| Compound | Symmetry | Case | Method | Mean atomic volume [Å^3/atom] | experimental value |
|---|---|---|---|---|---|
| rhombohedral MoTi2Cr2N5 | R3m | - | SevenNet-l3i5 (machine-learned potential) | 9 | - |
| tetragonal Sr2HfTiO6 | P4/mmm | - | r2SCAN | 13 | - |
| monoclinic TaNbS5 | P2/m | - | PBEsol | 24 | - |
| hexagonal NbSiC2 | P63mc | at 4 GPa | rVV10 | 12 | - |
| fluorite-type NiSi2 | - | -1.2% uniaxial strain along [001] | MACE-MPA-0 (machine-learned potential) | 13 | unstrained NiSi2 (Fm-3m): volume 13.17 Å³/atom (diffraction) |
| monoclinic Zr2GeSiO8 | C2/m | - | rigid-ion Morse (force field) | 11 | - |
| Cu2Zn3O5 | Imm2 | - | r2SCAN | 12 | - |
| Au5HCl4 | I4/mmm | - | PET-OMat-S+D3(BJ) (machine-learned potential) | 24 | - |